crystal  space group  case  method  remark  result  experimental value
tetragonal SrCuO₂  -  -  CHGNet 0.3.0 (machine-learned potential)  -  bulk modulus B0 105 GPa  -
WSeTe  -  sheet, +2.4% biaxial strain in its plane  Stillinger-Weber (force field)  -  strain-induced change in total energy 14.82 meV atom⁻¹; mean in-plane stress (σxx + σyy)/2 (negative in compression) 2.766 N/m  -
purple plague (AuAl2)  Fm-3m  on the lattice of AuGa2  PBEsol  -  C44 50.17 GPa; ν (Hill average) 0.313; longitudinal acoustic velocity (polycrystalline average) 4.444 km s⁻¹; transverse elastic wave velocity in the polycrystal 2.319 km s⁻¹; Debye temperature from elastic constants 289.9 K  unstrained AuAl2 (CaF2 type, Fm-3m): Debye temperature 297 K (calorimetric, from 1.4-4.2 K heat capacity, low-temperature calorimetry)
BiTaBr₈  P2/m  -  PBE+D3(BJ)  -  mean distance between the bismuth site and the 6 closest atoms 2.908 angstrom  -
HfTaCN  P3m1  in the HfWCN lattice  PBEsol  -  DOS near EF (about ±0.2 eV) 0.630 states/eV per atom; average band velocity magnitude at EF 3.359 10⁵ m/s  -
CuPtCrF₆  P-31c  -  PBE+U  -  unit-cell parameter a 5.411 angstrom; unit-cell edge length c 9.556 angstrom  -
SnO  Pmn21  -  rev-vdW-DF2  -  volume per atom 20.2 Å3/atom  SnO (P4/nmm): volume 18.13 Å³/atom (296 K, diffraction)
RuIrSi₄  R-3m  +1% equibiaxial strain in (0001)  PBE  -  unit-cell parameter a 4.071 angstrom; unit-cell edge length c 19.43 angstrom; D_calc 7.246 g/cm³; mean nearest-neighbour distance 2.461 angstrom; shortest bond length from Si to its first coordination sphere 2.451 angstrom; first-shell Si bond distance (max.) 2.495 angstrom  -
Co₃Pb₂  R-3m  -  EAM (force field)  doubtful: it relaxed to a cell whose proportions differ from the given one's by over 8%  lowest zone-centre optic mode frequency (negative when imaginary) 50.26 cm^-1  -
2H-CuGaO2  P63/mmc  -  PBE+D3(BJ)  -  calculated Eg^dir 1.570 eV  CuGaO2 (Pna21): band gap 1.47 eV (powder, diffuse reflectance absorption edge)
zinc-blende ZnS  -  -0.5% equibiaxial strain in (111)  r²SCAN  -  unit-cell parameter a 5.375 angstrom; D_calc 4.169 g/cm³; mean nearest-neighbour distance 2.326 angstrom; shortest bond length from Zn to its first coordination sphere 2.326 angstrom; first-shell Zn bond distance (max.) 2.330 angstrom; relative change in the (111) interplanar spacing 0.311 %  unstrained ZnS (sphalerite, F-43m): density 4 g/cm³ (specific gravity); unstrained ZnS (zincblende, F-43m): a = 5.423 Å (298 K)
HfZrN2  P4/mmm  -1.5% uniaxial strain along [110]  LDA  -  DOS near EF (about ±0.2 eV) 0.315 states/eV per atom; average band velocity magnitude at EF 9.905 10⁵ m/s  -